Calculated properties

CdZnS2 (#115), uniaxial strain ε = -1% along [110]
functional: Stillinger-Weber (force field)
strain energy: 0.529 meV/atom
stress along the uniaxial loading direction (positive for tension): -0.759 GPa

ScRuGe (#189)
functional: DFT-LDA
lattice constant a: 6.857 Å
cell length c: 3.410 Å
density ρ: 7.845 g/cc
nearest-neighbor distance averaged over all atoms: 2.560 Å
experimental value: a = 6.948 Å (Guinier powder X-ray diffraction)

InGaSe2Te (R3m)
functional: r²SCAN+rVV10
electronic DOS in a window of about ±0.2 eV centered on the Fermi energy: 0.201 states/eV per atom

Sn2S2SeTe (#156), under biaxial strain of -2% in the (0001) plane
functional: PBE+D3(BJ)
εzz (z normal to the (0001) plane): 1.682 %

InGaAlP3 (Cm)
functional: DFT (PBE)
remark: without LO-TO splitting
highest Γ-point phonon frequency: 412 cm-1

CoBi2GeO6 (R3), -2.25% biaxial strain in the (0001) plane
functional: DFT-LDA
total magnetic moment per atom: 0.30 μ_B/atom

PbSn3O4, freestanding sheet
functional: r2SCAN meta-GGA
remark: doubtful
electron affinity (EA): 1.81 eV

HfZrNbN3 (#107), under biaxial strain of -0.8% in the (001) plane
functional: PET-MAD-S 1.6 (machine-learned potential)
volume per atom: 11.4 Å3/atom